ordered In0.5Ga0.5Te [#123]
functional: RPBE
atomic volume: 30 A^3/atom

cubic perovskite lithium tantalate
functional: DFT (PBE)
atomic volume: 12 A^3/atom
expt.: LiTaO3 (R3c): volume 10.56 Å³/atom (diffraction)

Mg6Zn2Te7Se [Imm2], -0.75% biaxial strain in the (001) plane
functional: DFT (PBEsol)
atomic volume: 25 A^3/atom

GeSb2Se2Te2 [#166], +3% biaxial strain in the (0001) plane
functional: DFT (PBEsol)
atomic volume: 27 A^3/atom

c-titanium(IV) sulfide
functional: SevenNet-0 (machine-learned potential)
atomic volume: 20 A^3/atom
expt.: TiS2 (C2/m): volume 39.12 Å³/atom (diffraction)

HfSe2 (hafnium diselenide) [#194]
functional: r2SCAN+rVV10
atomic volume: 25 A^3/atom

HoNd4Mn2Sb [#140]
functional: DFT (PBE)
atomic volume: 28 A^3/atom

ordered Sc0.5In0.25Al0.25N [#166], +2.4% biaxial strain in the (0001) plane
functional: DFT (PBEsol)
atomic volume: 11 A^3/atom

Sr2GeReO6 [#164]
functional: SevenNet-l3i5 (machine-learned potential)
remark: not the ground state
atomic volume: 14 A^3/atom

Si2CGe [#6]
functional: SevenNet-0 (machine-learned potential)
remark: doubtful: it relaxed to a cell whose proportions differ from the given one's by over 8%
atomic volume: 15 A^3/atom

Co2ZrV2 [#139]
functional: PET-OMat-S (machine-learned potential)
atomic volume: 15 A^3/atom

MgSnH3 [#63], at 4 GPa
functional: DFT (PBEsol)
atomic volume: 11 A^3/atom

KLaTi2O6 [#123]
functional: PET-OMAD-S+D3(BJ) (machine-learned potential)
atomic volume: 12 A^3/atom

ordered CdS0.5Se0.5 [#166], +0.8% biaxial strain in the (0001) plane
functional: DFT (PBE)
atomic volume: 22 A^3/atom

CdZn2SSe2 [Cm], +0.5% uniaxial strain along [100]
functional: PET-OMat-S (machine-learned potential)
atomic volume: 24 A^3/atom

BaLa2HfO6 [P21/c]
functional: DFT-LDA
atomic volume: 16 A^3/atom

ordered Cd0.5Zn0.5Te [#156], +0.75% biaxial strain in the (0001) plane
functional: bond-order (force field)
atomic volume: 31 A^3/atom

TiMo7 [#12], -1% uniaxial strain along [001]
functional: PET-OMAD-S (machine-learned potential)
atomic volume: 15 A^3/atom

HgZnTe2 [P-4m2]
functional: DFT (PBE)
atomic volume: 33 A^3/atom

Ti2S3O [#38], +1.6% uniaxial strain along [010]
functional: DFT (PBEsol)
atomic volume: 16 A^3/atom

GaAl2BAs4 [#8]
functional: GFN1-xTB (tight binding)
atomic volume: 20 A^3/atom

4H-germanium carbide, -2% biaxial strain in the (0001) plane
functional: DFT (PBEsol)
atomic volume: 11 A^3/atom

Sb2Te3 [R-3m]
functional: PBE+D3(BJ)
atomic volume: 31 A^3/atom
expt.: volume 31.97 Å³/atom (302 K, diffraction)

Al3Au [#221]
functional: DFT-LDA
atomic volume: 16 A^3/atom